{"compound": "cristobalite-type BPO4", "space_group": "I-4", "system": "+0.5% biaxial strain in the (110) plane", "method": "PBEsol", "bulk modulus K [GPa]": 56, "observed": "BPO4 (I-4): bulk modulus 56 GPa (powder, high-pressure X-ray diffraction)"}
{"compound": "AlB2-type tantalum diboride", "method": "MACE-MPA-0 (machine-learned potential)", "lowest zone-center optical phonon frequency (negative if imaginary) [1/cm]": 386.8}